compound	symmetry	case	expt.	theory	remark	result
zirconium hafnium oxide (ZrHfO₄)	P4̄m2, No. 115	(001) biaxial strain, ε = +1%	-	HSE06@PBE	-	theoretical lowest direct bandgap 6.215 eV
GaTe (gallium(II) telluride)	-	two-dimensional structure, biaxial strain ε∥ = +1.5%	-	hybrid DFT (HSE06)	-	E_vac − E_CBM 3.52 eV
Ge₄SSe₃	P1̄, No. 2	-	GeS0.25Se0.75 (alloy, Pnma): band gap = 1.27 eV (nanostructure, diffuse reflectance)	HSE06@PBE	doubtful: the k-points may have missed a band edge, or a crossing of bands	theoretical energy band gap 1.46 eV
Pt-Cu compound PtCu₂	P3̄m1, No. 164	-	-	DFT-PBEsol	doubtful	average electron speed at the Fermi level 8.453 10⁵ m/s
GeSi₃	P3m1, No. 156	(101̄0) biaxial strain, ε = +2%	-	GFN1-xTB (tight binding)	-	lowest Γ-point phonon frequency excluding acoustic modes (imaginary reported as negative) 81.44 1/cm
lutetium scandium sulfide (Lu₃ScS₄)	Pm3̄m, No. 221	-	-	DFT-PBE	-	formation enthalpy -1.84 eV/atom
sodium calcium lanthanum selenide (Na₃CaLaSe₄)	P4̄3m, No. 215	-	-	rSCAN	doubtful: it includes the strain energy of another functional's geometry	formation enthalpy -1.54 eV/atom
tantalum niobium tungsten carbide (Ta₂Nb₂WC₅)	R3̄m, No. 166	(0001) biaxial strain, ε = -1%	-	DFT-PBEsol	-	energy relative to the unstrained structure 4.327 meV atom⁻¹; mean in-plane normal stress in the tension-positive convention -6.214 GPa
tantalum vanadium oxide (TaV₃O₈)	Cmmm, No. 65	-	-	DFT-PBE	-	average volume per atom 10.6 Å^3/atom
SnNbS₂Se₂	P6̄m2, No. 187	-	-	PET-OMat-S (machine-learned potential)	doubtful: it includes the strain energy of another functional's geometry	formation enthalpy -0.43 eV/atom
WMo3S3Te5	Pm	+0.8% biaxial strain in the (001) plane	-	DFT (r2SCAN)	-	theoretical lowest direct bandgap 0.942 eV
HfO₂ (hafnium dioxide)	P3₁21, No. 152	-	HfO2 (P21/c): highest zone-centre phonon = 773 cm⁻¹ (Raman scattering)	DFT (LDA)	doubtful; without LO-TO splitting	highest phonon wavenumber at q = 0 (without LO–TO splitting) 971 1/cm
chromium ruthenium silicide (CrRu₃Si₄)	R3, No. 146	with the lattice vectors of CrCo₃Si₄	-	DFT (r2SCAN)	-	density of electronic states g(E) within roughly 0.2 eV on either side of the Fermi level 0.565 states/eV per atom
silver lead tin sulfide (Ag₂PbSnS₄)	C2/m, No. 12	uniaxial strain ε = +0.8% along [100]	-	DFT-PBEsol	-	maximum first-shell bond length around silver 2.721 Å; average transverse strain -0.280 %
V-Fe-Sn compound VFe₂Sn	I4/mmm, No. 139	-	-	DFT-PBE	-	formation enthalpy -0.04 eV/atom
niobium selenide (Nb₂Se₃)	P2₁/m, No. 11	-	volume = 20.02 Å³/atom (diffraction)	GFN1-xTB (tight binding)	-	average volume per atom 18.2 Å^3/atom
Sr₄IBr₇	Cm, No. 8	-	-	TPSS	-	theoretical lowest direct bandgap 4.434 eV
Au2PdIn	P4/mmm	-3% biaxial strain in the (001) plane	-	DFT-PBEsol	-	density of electronic states g(E) within roughly 0.2 eV on either side of the Fermi level 0.415 states/eV per atom; average electron speed at the Fermi level 7.206 10⁵ m/s; energy relative to the unstrained structure 7.173 meV atom⁻¹; mean in-plane normal stress in the tension-positive convention -2.860 GPa
Ni₆Pt₂GeSi₇	Pm, No. 6	(001) biaxial strain, ε = -1%	-	SevenNet-0 (machine-learned potential)	-	energy relative to the unstrained structure 1.231 meV atom⁻¹; mean in-plane normal stress in the tension-positive convention -1.507 GPa
LiCH₃O₃	Pna2₁, No. 33	at 4 GPa	-	r2SCAN+D3(BJ)	-	change in cell volume -12.66 %
TiNb4CN4	C2/m	+3% uniaxial strain along [100]	-	DFT-PBEsol	-	theoretical energy band gap 0.00 eV
tungsten molybdenum nitride (WMoN₂)	Pmm2, No. 25	uniaxial strain ε = +1.5% along [010]	-	DFT (r2SCAN)	-	theoretical energy band gap 0.00 eV
Mn-Fe-Ni compound MnFe₂Ni₉	P4/mmm, No. 123	-	-	MEAM (force field)	-	average volume per atom 11.3 Å^3/atom
Mn2IrPd	C2/m	-	-	SevenNet-0 (machine-learned potential)	doubtful: it relaxed to a cell whose proportions differ from the given one's by over 8%	formation enthalpy 0.00 eV/atom